C2H6Zn (P21/c, No. 14), at 0.5 GPa by LDA (remark: doubtful) → hole mass (harmonic mean over directions) 1.826 m_e
Hf7Ni6 (R-3m) by r2SCAN → volume 16.0 Å³ per atom
CaPtO3 (P63mc, No. 186) by PBEsol → formation energy -1.48 eV per atom
C6H14N4O4S2 (P-1, No. 2) by r2SCAN+D3(BJ) → volume 10.0 Å³ per atom; vs experiment: volume = 10.85 Å³/atom (300 K, diffraction)
MgMnBr6 (P312, No. 149) by PBEsol+SOC → magnetic moment 0.38 μB per atom
Ti2Cr2C3N (R-3m, No. 166) by PBEsol+DMFT → largest lasting moment of a d shell in the paramagnet 0.419 μB, largest instantaneous moment of a d shell 1.962 μB, mass enhancement of the quasiparticles 1.461
WCr2PtC (P4/mmm, No. 123), -0.5% biaxial strain in the (001) plane by rMGGAC → density of states within about 0.4 eV of the Fermi level 0.613 states/eV per atom, largest spin moment on one atom 2.258 μB
Sc3IrCuNiAl3 (P-62m) by SOGGA → volume 16.4 Å³ per atom
Mg4IrPtAl2 (P-6m2, No. 187), +2% biaxial strain in the (0001) plane, other dimensions held by PBEsol → density of states within about 0.2 eV of the Fermi level 0.492 states/eV per atom, mean in-plane stress, positive in tension 4.973 GPa
chalcopyrite copper aluminum ditelluride, -1.5% uniaxial strain along [001] by HSE06 → calculated smallest direct gap 2.203 eV, hole mass (harmonic mean over directions) 0.314 m_e; vs experiment: unstrained CuAlTe2 (chalcopyrite, I-42d): band gap = 2.06 eV (300 K)
AgScSe2 (P3m1, No. 156) by HSE06 (remark: doubtful: it includes the strain energy of another functional's geometry) → formation energy -1.29 eV per atom
Cs2CaMn2Te4 (C2/m, No. 12), +0.8% biaxial strain in the (010) plane by r2SCAN → volume 37.7 Å³ per atom
CrRh (Amm2, No. 38) by MACE-MPA-0 (machine-learned potential) → formation energy -0.05 eV per atom
Pb2GeO4 (lead orthogermanate) (I4/mmm, No. 139) by mBJ → electron effective mass 0.32 electron masses
Ni3Ga (I4/mmm, No. 139) by PBEsol → density 9.288 g/cm³, mean distance to the nearest neighbour 2.467 Å, lattice constant a 3.622 Å, lattice constant c 6.699 Å, mean distance from the Ga site to its 12 nearest neighbours 2.498 Å
MnB2 (manganese diboride) (P6/mmm, No. 191) by PBEsol → density of states within about 0.4 eV of the Fermi level 0.272 states/eV per atom, largest spin moment on one atom 2.139 μB; vs experiment: ordered moment = 2.6 μB (powder, for Mn, neutron diffraction)
CClSb (I4mm, No. 107), at 1.5 GPa by HSE06+D3 → calculated band gap 2.45 eV
Hf2NbWC4 (C2/m, No. 12) by LAK → density of states within about 0.2 eV of the Fermi level 0.304 states/eV per atom
CdV2S6 (C2/m, No. 12), on the lattice of MnV2S6 by MS0 (remark: doubtful) → density of states within about 0.2 eV of the Fermi level 0.340 states/eV per atom
TiMoReSe6 (Cm, No. 8), -3.6% biaxial strain in the (010) plane, other dimensions held by r2SCAN+rVV10 → density of states within about 0.2 eV of the Fermi level 0.235 states/eV per atom, energy relative to the unstrained cell 23.85 meV/atom, mean in-plane stress, positive in tension -5.430 GPa
TaMoNiAl9 (R3, No. 146), at 20 GPa by r2SCAN → change in volume -11.11 %
Sr3SiN3 (R-3, No. 148) by MACE-MPA-0+D3(BJ) (machine-learned potential) → volume 17.7 Å³ per atom
MnCo2Ga3 (P4/mmm, No. 123) by PBEsol → elastic constant C13 152.9 GPa, elastic constant C33 191.1 GPa, elastic constant C44 120.5 GPa, largest spin moment on one atom 2.325 μB, magnetocrystalline anisotropy (positive for an easy axis) 0.075 meV/atom, magnetocrystalline anisotropy per volume (positive for an easy axis) 1.013 MJ/m³
NbW4Mo5 (P4/mmm), +1% uniaxial strain along [001] by PBEsol (remark: doubtful) → density of states within about 0.2 eV of the Fermi level 0.610 states/eV per atom